Calculated properties

PET-MAD-S 1.6 (machine-learned potential) gives CuPt intermetallic [Pm-3m] a relative energy E_rel vs. the CuPt-type polymorph of 59.70 meV per atom.

r²SCAN predicts that R8 Si [R-3] (-1% uniaxial strain along [0001]) has a lowest ω_opt(Γ) (< 0 if imaginary) of 152.2 cm-1.

r²SCAN predicts that indium pyrosilicate (In2Si2O7) [C2/m] has an electron effective mass of 0.38 m₀.

PBE+U gives the rubidium cobalt zinc fluoride Rb4Co3ZnF12 [Cmmm] a formation energy from the elements of -2.66 eV atom⁻¹.

PET-OMAD-S+D3(BJ) (machine-learned potential) predicts that the hafnium zirconium tin sulfide Hf2Zr2SnS10 [P-3m1] has a mean atomic volume of 20.5 Å3/atom.

GGA-PBEsol predicts that Au2NiSn intermetallic [C2/m] (under 0.5 GPa) has a unit-cell parameter a of 4.581 angstrom, a unit-cell edge length b of 4.588 angstrom, a c-axis lattice parameter of 6.425 angstrom, a density ρ of 14.05 g/cm³, a mean NN distance of 2.738 angstrom and an average Ni-site bond length (8 nearest neighbors) of 2.675 angstrom.

HSE06 predicts that the calcium titanium tin oxide Ca2TiSnO6 [Pmm2] has a calculated lowest direct band-gap energy E_dir of 4.978 eV.

AIREBO (force field) gives diamond (carbon) (under biaxial strain of +3% in the (001) plane) a mean atomic volume of 5.9 Å3/atom. Measurements on unstrained C (Fd-3m) find a volume of 5.67 Å³/atom (323 K, diffraction).

PET-OMat-S (machine-learned potential) gives Zn5HgSe5Te [P3m1] a formation energy from the elements of -0.56 eV atom⁻¹.

GGA-PBE gives Na2CO3 [C2/m] (-1.5% biaxial strain in the (001) plane) (remark: doubtful) a directionally averaged hole effective mass (harmonic mean) of 2.906 m₀.

LDA predicts that WC-type niobium mononitride [P-6m2] (under biaxial strain of -2.4% in the (10-10) plane) has a near-Fermi-level density of states (DOS, window half-width ≈ 0.2 eV) of 0.128 states/eV per atom, an E_strain of 31.64 meV per atom and an average in-plane normal stress (+ tensile, − compressive) of -20.24 GPa.

PET-OMat-S (machine-learned potential) predicts that Sr2ZnOsO6 [P4/mmm] has an elastic stiffness constant C44 of 58.17 GPa.